GGA-PBEsol predicts that Ba2GeSi3 (Imm2) ([010] axis strained by +3%, remaining dimensions unchanged) has a mean distance to the nearest neighbour of 2.685 Å, a shortest distance from Si to its first shell of neighbours of 2.338 Å and a longest distance from Si to its first shell of neighbours of 2.558 Å.
GGA-PBE predicts that t-HfO2 (-0.8% (001) biaxial strain) has a volume of 11 Å³ per atom. In experiments on unstrained HfO2 (P21/c), the volume is 11.53 Å³/atom (diffraction).